Simulation summary

| Crystal | Space group | Method | Result | measured |
|---|---|---|---|---|
| GaLuPd | Pnma | r2SCAN, from the optical spectrum | plasma frequency of the conduction electrons 4.44 eV | - |
| LaNi4Ga | P-6m2 | r2SCAN | e-ph-limited resistivity at 300 K, minimised over current direction 15.71 uOhm cm | - |
| IrGaGe | F-43m | PBEsol | formation energy per atom -0.29 eV/atom | - |
| BaAgPS4 | I-4 | at 0 K, r2SCAN | maximum rij^S 4.32 pm/V; n³r^S in the optimum orientation 48.1 pm/V; maximum clamped n³r/ε (ε along the applied field) 5.34 pm/V | - |
| BaPtSe2 | P4/mbm | r2SCAN | formation energy per atom -1.37 eV/atom | - |
| MgTlIn2 | P4/mmm | PBEsol with the coupling to phonons | Sommerfeld coefficient 6.17 mJ/(mol K²) | - |
| AgHg2PBr2 | I-42d | r2SCAN+D4 | DOS effective mass of electrons mde 0.21 m_0; closest approach in energy of the next band to the lowest conduction band in the vicinity of the CBM 2.28 eV; effective electron mass mn* in the direction of lowest mass 0.20 m_0; effective electron mass mn* in the direction of largest mass 0.25 m_0; energy separation to the next conduction band at the CBM 2.47 eV; hole density-of-states effective mass 1.13 m_0 | - |
| As3Ba2W3 | P-6m2 | r2SCAN+rVV10 | maximum plasma frequency 2.86 eV; ratio of the largest to the intermediate principal plasma frequency 2.7 | - |
| Cd3La2O12Sn3 | P-1 | r2SCAN | vertical energy spacing from the valence band edge to the next band below 0.34 eV; closest approach in energy of the next band to the lowest conduction band in the vicinity of the CBM 2.42 eV; smallest separation ΔE_min to the next band for near-edge hole states 0.25 eV; absolute CBM offset between spin channels 0.00 eV; magnitude of the exchange splitting of the valence band edge 0.00 eV | - |
| yuanjiangite (AuSn) | - | phonons alone in r2SCAN, at 300 K | electron mean free path λ at 300 K (r2SCAN) 9.7 nm | - |
| SnS | Ama2 | rev-vdW-DF2 | cell volume per atom 24.3 Å³ per atom | SnS (Pnma): volume = 24.31 Å³/atom (diffraction) |
| RbZnP | P63/mmc | HSE06 | calculated band gap Eg 1.50 eV | - |
| CsZnF3 | P63/mmc | r2SCAN | electronic dielectric constant 2.26; wavenumber of the lowest optical phonon at the Γ point 31 cm⁻¹; highest zone-centre vibrational frequency including the LO shift 437 cm⁻¹ | - |
| I2SeSn2 | P-3m1 | r2SCAN+rVV10 | ρ 5.45 g/cm³; decomposition energy ΔEd (compound minus competing phases) 29 meV atom⁻¹; cohesive energy of the solid 2.98 eV/atom | - |
| CaGeNi | Pnma | r2SCAN | cell volume per atom 17.8 Å³ per atom | - |
| CaH6ScTc | F-43m | HSE06 | calculated min. direct gap 2.90 eV | - |